Computed values

Task: estimate the DFT-r2SCAN result for Mn2GeO6 (P21/c).
Answer: magnetization M 0.00 μB per atom

Q: What does r2SCAN+rVV10 give for CsScH2As2O8 (P21/c)?
A: The density is 3.98 g/cm^3, the E_hull (compound itself excluded from the hull) is -12 meV/atom and the atomization energy per atom is 4.72 eV per atom.

When ErTiGe (P4/nmm) is measured, the volume is 20.22 Å³/atom (diffraction).
Q: What does DFT-PBE give for ErTiGe (P4/nmm)?
A: The cell volume per atom is 20.7 A^3/atom.

Task: estimate the r2SCAN+rVV10 result for Ce2CdN2Se2 (P42/nmc).
Answer: modulus of elasticity in shear 39 GPa and tensile modulus 101 GPa

Q: What does r2SCAN+U+rVV10 give for Rb2CrTiCl6 (C2/c)?
A: The cell volume per atom is 26.2 A^3/atom.

Task: estimate the G0W0@r2SCAN result for CsLiPtSe3 (P21/m) (start: r²SCAN).
Answer: minimum direct gap from r²SCAN-based G₀W₀ 1.84 eV and direct QP gap minus fundamental QP gap (G_0W_0 from r2SCAN) 0.33 eV

Q: What does DFT-r2SCAN give for Ca2CdN2 (I4/mmm)?
A: The density is 4.28 g/cm^3, the E_hull (compound itself excluded from the hull) is 4 meV/atom and the atomization energy per atom is 3.65 eV per atom.

Experiment gives YMnO3 (hexagonal, P63cm) a saturation moment per atom of 0.04 μB (in a saturating field, average per Mn over oxygen-deficient strained film on Al2O3 with coexisting ferromagnetic and antiferromagnetic regions, SQUID magnetometry).
Q: What does r2SCAN+U+rVV10 give for YMnO3 (P21/c)?
A: The magnetization M is 0.00 μB per atom.